First-principles data

PdCa₄Ge₃ (space group Pmm2) was studied in r²SCAN, where its V/N equals 24.8 Å³ per atom.
Within r²SCAN+rVV10, Cs3Na2I3Cl2 (space group I4/mmm) is found to have a V/N of 42.0 Å³ per atom.
Within r²SCAN, Pt₄GeSi (space group P4/mmm) is found to have a V/N of 16.0 Å³ per atom.
PaNa₄O₅ (space group I4/m) was studied in r²SCAN, where its V/N equals 13.2 Å³ per atom.
Within r²SCAN, USm₂N₄ (space group Pbam) is found to have a V/N of 14.9 Å³ per atom.
Within r²SCAN, CoMg₂Sc (space group P4mm) is found to have a V/N of 19.1 Å³ per atom.
Within r²SCAN+rVV10, LaRb₃P₂S₈ (space group P2₁) is found to have a V/N of 27.0 Å³ per atom.
Within r²SCAN+rVV10, osmium(V) fluoride (space group P2₁/c) is found to have a V/N of 13.0 Å³ per atom. In experiments on it, the volume is 14.18 Å³/atom (diffraction).
Within r²SCAN, Ti5Re4Ga (space group P4/mmm) is found to have a V/N of 15.1 Å³ per atom.
Within r²SCAN+rVV10, Na2Pb3US6 (space group C2/m) is found to have a V/N of 24.6 Å³ per atom.
Within r²SCAN, CuRh₅Sc₄ (space group P4/mmm) is found to have a V/N of 15.7 Å³ per atom.
Within r²SCAN+rVV10, C₁₆H₁₂Cl₄N₂O₂ (space group C2/c) is found to have a V/N of 10.8 Å³ per atom.